First-principles data

Within r²SCAN, silver-site mercury (HgAg) in monoclinic Ag1 Br3 Mn1 (C2/m, No. 12) (25% Hg) is found to have a calculated width of the largest electronic gap close to E_F of 1.094 eV and a calculated electronic gap between occupied and empty levels of 0.314 eV. Experimentally, LiSrBO3 (P21/c) has an optical gap of 5.81 eV (powder, sol-gel phosphor host, Gd-doped samples studied, diffuse reflectance). Si substituting for B in LiSrBO3 (P21/c) (1 in 4) was studied in HSE, where its calculated width of the largest electronic gap close to E_F equals 2.411 eV, its calculated electronic gap between occupied and empty levels equals 2.411 eV, its net spin magnetic moment per cell equals 1 Bohr magnetons and its maximum local spin moment equals 0.084 Bohr magnetons. In the lab, undoped GeS2 (phase not stated) shows a band gap of 3.4 eV. Li substituting for Ge (site 1 of 2) in GeS2 (Fdd2) (1 in 12) was studied in PBEsol+D3, where its calculated width of the largest electronic gap close to E_F equals 1.508 eV and its calculated electronic gap between occupied and empty levels equals 0.000 eV. Within HISS, a neutral Se vacancy (site 3 of 3) in SnGeSSe3 (C2/m) (24-atom cell) is found to have a calculated width of the largest electronic gap close to E_F of 0.491 eV and a calculated electronic gap between occupied and empty levels of 0.491 eV. Within RS-DDH, the neutral oxygen vacancy (VO) in monoclinic Cu1 F1 H1 O1 (P21/c, No. 14) (32-atom cell) is found to have a calculated width of the largest electronic gap close to E_F of 1.862 eV, a calculated electronic gap between occupied and empty levels of 1.862 eV, a net spin magnetic moment per cell of 0.000 Bohr magnetons and a maximum local spin moment of 0.781 Bohr magnetons. In experiments on CdGeAs2 (I-42d), the band gap is 0.53 eV. Within mBJ, chalcopyrite CdGeAs2 is found to have a calculated width of the largest electronic gap close to E_F of 0.575 eV and a calculated electronic gap between occupied and empty levels of 0.575 eV. Measurements on undoped Hf1 O3 Sr1 (cubic perovskite, Pm-3m) find a band gap of 6.1 eV. Within DD-RSH-CAM, strontium-site scandium (ScSr) (8-fold site) in orthorhombic Hf1 O3 Sr1 (Cmcm, No. 63) (1 in 8) is found to have a calculated width of the largest electronic gap close to E_F of 4.690 eV, a calculated electronic gap between occupied and empty levels of 2.164 eV, a net spin magnetic moment per cell of 1 Bohr magnetons and a maximum local spin moment of 0.788 Bohr magnetons. Within GGA-PBEsol, monoclinic Cs1 H3 Li2 O3 (P21/m, No. 11) is found to have a calculated width of the largest electronic gap close to E_F of 4.560 eV and a calculated electronic gap between occupied and empty levels of 4.560 eV. As measured, K1 La1 S2 (R-3m) has a band gap of 3.82 eV (doped, band edge in photoluminescence excitation). Within r2SCAN+rVV10, lanthanum-site bismuth (BiLa) in rhombohedral K1 La1 S2 (R-3m, No. 166) (1 in 7) is found to have a calculated width of the largest electronic gap close to E_F of 2.976 eV and a calculated electronic gap between occupied and empty levels of 2.976 eV. Sulfur-site arsenic (AsS) (site 2 of 2) in a sheet of Mo2 S2 Se1 Te1 (8.33% As) was studied in r2SCAN+rVV10, where its calculated width of the largest electronic gap close to E_F equals 1.430 eV and its calculated electronic gap between occupied and empty levels equals 0.000 eV. When undoped ScVO4 (I41/amd) is measured, the optical gap is 3.49 eV (77 K, lowest band of the luminescence excitation spectrum). Y substituting for Sc in zircon-type ScVO4 (I41/amd) (1 in 6) was studied in PBE0, where its calculated width of the largest electronic gap close to E_F equals 4.968 eV and its calculated electronic gap between occupied and empty levels equals 4.968 eV. GaSi3C3N (Pm) was studied in HSE12, where its calculated width of the largest electronic gap close to E_F equals 3.980 eV and its calculated electronic gap between occupied and empty levels equals 3.980 eV. monoclinic Ag1 As2 Cs1 Si1 (C2/m, No. 12) was studied in DD-RSH-CAM, where its calculated width of the largest electronic gap close to E_F equals 1.537 eV and its calculated electronic gap between occupied and empty levels equals 1.537 eV. Measurements on Ag1 Al1 S2 (I-42d) find a band gap of 3.19 eV (the energy of the direct band-edge exciton, at 300 K, by thermoreflectance spectroscopy, on a single crystal). Silver-site gallium (GaAg) in trigonal Ag1 Al1 S2 (P3m1, No. 156) (1 in 9) was studied in SG4, where its calculated width of the largest electronic gap close to E_F equals 1.268 eV and its calculated electronic gap between occupied and empty levels equals 1.268 eV. Nitrogen-site arsenic (AsN) in trigonal C1 N2 O2 Y2 (P-3m1, No. 164) (1 in 18) was studied in HSE, where its calculated width of the largest electronic gap close to E_F equals 4.596 eV and its calculated electronic gap between occupied and empty levels equals 4.596 eV. Experiment gives undoped Cu2CdGeS4 (Pmn21) a band gap of 2.04 eV (powder, external quantum efficiency edge). Within DD-r2SCANH+SOC, cadmium-site mercury (HgCd) in wurtzstannite Cu2CdGeS4 (12.5% Hg) (remark: doubtful: differences from other cells or methods may come from unequal k-meshes, smearings or other settings) is found to have a calculated width of the largest electronic gap close to E_F of 1.710 eV and a calculated electronic gap between occupied and empty levels of 1.710 eV. When GaTe0.5Se0.5 (alloy, monoclinic, C2/m) is measured, the band gap is 1.8 eV (nanostructure, photoluminescence). hexagonal Ga2 Se1 Te1 (P63mc, No. 186) (under +0.8% of biaxial strain in the (0001) plane) was studied in r2SCAN+D3(BJ), where its calculated width of the largest electronic gap close to E_F equals 0.619 eV and its calculated electronic gap between occupied and empty levels equals 0.619 eV. In experiments on Sb2 Se1 Te2 (R-3m), the band gap is 0.34 eV (296 K, optical transmission). Within HSE06+D3(BJ), triclinic Sb2 Se1 Te2 (P-1, No. 2) is found to have a calculated width of the largest electronic gap close to E_F of 0.218 eV and a calculated electronic gap between occupied and empty levels of 0.218 eV. Within HSE, palladium-site antimony (SbPd) (site 2 of 2) in orthorhombic Ba2 Ca1 O6 Pd3 (Fmmm, No. 69) (1 in 6) is found to have a calculated width of the largest electronic gap close to E_F of 2.550 eV, a calculated electronic gap between occupied and empty levels of 2.550 eV, a net spin magnetic moment per cell of 1 Bohr magnetons and a maximum local spin moment of 0.694 Bohr magnetons. monoclinic Br1 F1 O1 Sn2 (C2/m, No. 12) was studied in HSE, where its calculated width of the largest electronic gap close to E_F equals 2.448 eV and its calculated electronic gap between occupied and empty levels equals 2.448 eV. monoclinic Al1 As6 In5 (Pm, No. 6) was studied in DD-RSH-CAM, where its calculated width of the largest electronic gap close to E_F equals 0.696 eV and its calculated electronic gap between occupied and empty levels equals 0.696 eV. Lithium-site cobalt (CoLi) in rhombohedral H3 Li1 Mg1 (R-3, No. 148) (1 in 8) was studied in B1WC, where its calculated width of the largest electronic gap close to E_F equals 3.091 eV, its calculated electronic gap between occupied and empty levels equals 3.091 eV, its net spin magnetic moment per cell equals 2 Bohr magnetons and its maximum local spin moment equals 1.727 Bohr magnetons. Within DD-PBE0, trigonal Ba3 Mg1 Nb1 O9 Ta1 (P3m1, No. 156) is found to have a calculated width of the largest electronic gap close to E_F of 5.087 eV and a calculated electronic gap between occupied and empty levels of 5.087 eV. Within GGA-PBEsol, a neutral O vacancy (site 1 of 4) in MgO8Cl2 (P21/c) (44-atom cell) is found to have a calculated width of the largest electronic gap close to E_F of 4.886 eV and a calculated electronic gap between occupied and empty levels of 4.886 eV. cubic Ba2 Ir1 Ni1 O6 (Fm-3m, No. 225) was studied in HSE12, where its calculated width of the largest electronic gap close to E_F equals 2.025 eV, its calculated electronic gap between occupied and empty levels equals 2.025 eV and its maximum local spin moment equals 1.780 Bohr magnetons. As measured, O3 W1 (P21/c) has a band gap of 2.8 eV (n-type). Within DD-RSH-CAM, tungsten-site tellurium (TeW) in tetragonal O3 W1 (P-421m, No. 113) (1 in 8) is found to have a calculated width of the largest electronic gap close to E_F of 3.766 eV and a calculated electronic gap between occupied and empty levels of 3.766 eV. Within B3PW91, a neutral aluminum antisite on the gallium site (AlGa) (site 6 of 7) in monoclinic Al1 Ga7 N6 P2 (Cm, No. 8) (32-atom cell) is found to have a calculated width of the largest electronic gap close to E_F of 1.210 eV and a calculated electronic gap between occupied and empty levels of 1.210 eV. In the lab, undoped Ag2MnSnS4 (monoclinic) shows a band gap of 2.0 eV. Ge substituting for Sn in Ag2MnSnS4 (I-4) (1 in 4) was studied in r2SCAN+rVV10, where its calculated width of the largest electronic gap close to E_F equals 1.164 eV and its calculated electronic gap between occupied and empty levels equals 1.164 eV. Within SCAN+rVV10, the neutral hafnium vacancy (VHf) in cubic Ag3 Hf1 Na1 S4 (P-43m, No. 215) (36-atom cell) (remark: doubtful: the moment doesn't fit the electron count, so bands are partly filled on this k-mesh) is found to have a calculated width of the largest electronic gap close to E_F of 1.390 eV and a calculated electronic gap between occupied and empty levels of 0.000 eV. Tin-site vanadium in Ruddlesden–Popper Ba3Sn2O7 (1 in 4) was studied in N12-SX (remark: doubtful), where its calculated width of the largest electronic gap close to E_F equals 3.046 eV. Nitrogen-site selenium (SeN) (2-fold site) in orthorhombic Ca1 N6 (Fddd, No. 70) (1 in 36) was studied in r²SCAN (remark: doubtful), where its calculated width of the largest electronic gap close to E_F equals 1.319 eV. Within HISS, orthorhombic Mg2 S4 Se1 Zn3 (Imm2, No. 44) is found to have a calculated width of the largest electronic gap close to E_F of 3.881 eV and a calculated electronic gap between occupied and empty levels of 3.881 eV.